DFT results

Within rev-vdW-DF2, rhodochrosite (MnCO3) (space group R-3c) is found to have a ΔEf of -1.52 eV/atom. In experiments on it, the formation enthalpy is -895.4 kJ/mol (single crystal, 298 K). CaMn2O4 marokite was studied in revPBE+D3, where its ΔEf equals -2.11 eV/atom. Within B3LYP, thiospinel CuRh2S4 is found to have a volume per atom of 17.7 A^3/atom. Measurements on it find a volume of 16.76 Å³/atom (diffraction). Within HSEsol, ferroselite (FeSe2) is found to have a net magnetization of 0.00 μB/atom. bismuthinite (Bi2S3) (space group Pnma) was studied in GGA-PBEsol, where its elastic stiffness constant C33 equals 70.7 GPa, its elastic stiffness constant C44 equals 33.9 GPa and its elastic stiffness constant C66 equals 10.6 GPa. YNi2B2C (space group I4/mmm) was studied in PBE0, where its lattice constant a equals 3.542 Å and its lattice parameter c equals 10.162 Å. Measurements on YNi2B2C (I4/mmm) find a = 3.533 Å (298 K). Within r2SCAN+D3, C15 ZrFe2 is found to have a lattice constant a of 7.064 Å. In experiments on it, a = 7.074 Å. eta-TiNi3 (space group P63/mmc) was studied in OFR2, where its lattice constant a equals 5.041 Å and its lattice parameter c equals 8.211 Å. Experiment gives TiNi3 (P63/mmc) a = 5.093, c = 8.32 Å (DO24). YCd4O(BO3)3 (space group Cm) was studied in HSE06 hybrid DFT, where its ΔEf equals -2.11 eV/atom. Within r2SCANh, paramelaconite (Cu4O3) is found to have a Cu spin magnetic moment ms of 0.67 μ_B. As measured, Cu4O3 (I41/amd) has an ordered moment of 0.46 μB (for Cu, on Cu²⁺, the only magnetic site, by neutron diffraction, on a natural single crystal). MgAl2O4 spinel (space group Fd-3m) was studied in DFT-LDA (remark: without LO-TO splitting), where its maximum zone-center phonon frequency (no LO-TO splitting) equals 761 cm^-1. In the lab, it shows a highest zone-centre phonon of 782 cm⁻¹ (cubic spinel, single crystal, Raman spectroscopy). P-phase NaNbO3 (space group Pbcm) was studied in GGA-PBEsol, where its volume per atom equals 11.8 A^3/atom. Experiment gives NaNbO3 (Pbcm) a volume of 11.88 Å³/atom (diffraction).